Simulation summary

orthorhombic Mg₂AsN₃ [Cmc2₁, orthorhombic] | G0W0@r2SCAN (with r2SCAN's spin-orbit coupling added) | calculated smallest direct gap from G0W0 with spin-orbit coupling: 4.76 eV | calculated energy of the minimum direct gap above Eg in G₀W₀ with SO coupling: 0.10 eV
triclinic Sn₇SiO₈(SO₄)₈ [P1̄, triclinic] | r2SCANh | calculated energy gap including spin-orbit interaction: 4.90 eV | density ρ: 4.12 g/cm3 | energy relative to the most stable decomposition products: 46 meV/atom
rhombohedral AlSiS [R3̄m, rhombohedral] | r2SCAN+rVV10 | net magnetization: 0.00 μB/atom
orthorhombic CdSiN₂ [Pna2₁, orthorhombic] | the Wannier-Mott model (on r2SCAN's masses and permittivity) (remark: by the Wannier-Mott model) | calculated exciton binding energy Eb accounted for in the optical band gap: 0.12 eV
CaV3O5 [P21/m] | r2SCAN+U | atomic volume: 10.6 Å^3/atom
cubic Fe₃₁Cu [Fm3̄m, cubic] | r²SCAN | incompressibility: 179 GPa
rhombohedral BaSn₃O₄ [R3̄m, rhombohedral] | r²SCAN | G: 8 GPa | elastic modulus (E): 22 GPa
triclinic CaFeO(AsO₄) [P1̄, triclinic], (110)-oriented surface | r2SCAN+U | valence band maximum below the vacuum level: 6.48 eV
tetragonal Mg₈Cd₁₆Zn₇CoSe₃₂ [I4̄, tetragonal] | r2SCAN+rVV10 | density ρ: 5.00 g/cm3 | energy relative to the most stable decomposition products: 15 meV/atom | E_coh: 3.08 eV/atom
VOCl [Pmmn] | r²SCAN | atomic volume: 17.0 Å^3/atom [observed: volume = 16.44 Å³/atom (diffraction)]
Y2(CN2)3 [C2/m], interstitial Mn | r²SCAN | partial atomic volume of a single added Mn atom: 5.4 Å3 | difference in total cell magnetic moment (with minus without one interstitial Mn atom): 3.69 μB
orthorhombic K₂BeSe₂ [Ibam, orthorhombic] | r2SCAN+rVV10 | ΔHf: -1.24 eV/atom
orthorhombic scandium tungstate | r²SCAN | ΔHf: -2.79 eV/atom [observed: formation enthalpy = -4657 kJ/mol]
Y27CuB53 [P-6m2] | r²SCAN | ΔHf: -0.60 eV/atom
half-Heusler TiPtSn | r2SCAN+rVV10 | incompressibility: 156 GPa
CaHo2Te2Se2 [P2/m] | r2SCAN+rVV10 | ΔHf: -1.96 eV/atom
hexagonal ZrNiGa [P6̄2m, hexagonal] | GGA-PBEsol | density ρ: 7.97 g/cm3 | electronic density of states at the Fermi level N(EF): 0.33 per eV per atom
tetragonal V₃CrIr₄ [P4/mmm, tetragonal] | r²SCAN | density ρ: 14.79 g/cm3 | energy relative to the most stable decomposition products: 36 meV/atom | E_coh: 6.23 eV/atom | electronic density of states at the Fermi level N(EF): 0.77 per eV per atom
triclinic BaSrLaBiO₆ [P1̄, triclinic] | an optimally tuned hybrid (PBE-based) | tuned short-range exact-exchange admixture: 21.4 % | position variance ⟨r²⟩ − ⟨r⟩² of the tuning Wannier function: 1.32 Å²
monoclinic SrSn₃Se₄ [Pm, monoclinic] | r²SCAN | incompressibility: 25 GPa
rhombohedral LiGe₃AsTe₅ [R3m, rhombohedral] | optB86b-vdW | density ρ: 5.89 g/cm3 | energy relative to the most stable decomposition products: 17 meV/atom
orthorhombic C₂S₂F₄ [Pbca, orthorhombic] | HSE06+D3 | atomic volume: 15.9 Å^3/atom
tetragonal Ni₂Pt [I4₁/amd, tetragonal] | r²SCAN | atomic volume: 12.3 Å^3/atom
tetragonal HoCo₂Si₂ [I4/mmm, tetragonal] | r²SCAN (remark: 4f moments left out) | net magnetization: 0.00 μB/atom
rhombohedral YBiO₃ [R3c, rhombohedral] | HSE | ΔHf: -2.37 eV/atom
trigonal CoAuSn₂ [P3̄m1, trigonal] | GGA-PBEsol | G: 48 GPa | elastic modulus (E): 128 GPa
monoclinic tungstia (WO₃) [P2₁/c, monoclinic] | r²SCAN | r2SCAN high-frequency relative permittivity: 5.44 [observed: WO3 (phase not stated): electronic permittivity = 5 (298 K, evaporated film)]
SrPdTeO6 [P312] | HSE | calculated bandgap energy: 3.43 eV
tetragonal barium tin tetrafluoride (BaSnF₄) [P4/nmm, tetragonal], element: F | an NMR calculation (GIPAW in r2SCAN-L) | Ω_max(¹⁹F): 130 ppm
monoclinic KCuHfTe₃ [P2₁/m, monoclinic] | the study of doping limits (r2SCAN+rVV10, against HSE06's band edges) | EC − EF at the n-type doping limit: -0.19 eV | lowest Fermi level attainable by p-type doping, referenced to the VBM: -0.75 eV
monoclinic Ba₆La₂In₄O₁₅ [Cc, monoclinic] | r²SCAN (remark: without LO-TO splitting) | maximum zone-center phonon frequency (no LO-TO splitting): 643 cm-1
Sr23CuSn4O32 [P2/m] | r2SCANh | density ρ: 4.99 g/cm3 | energy relative to the most stable decomposition products: 68 meV/atom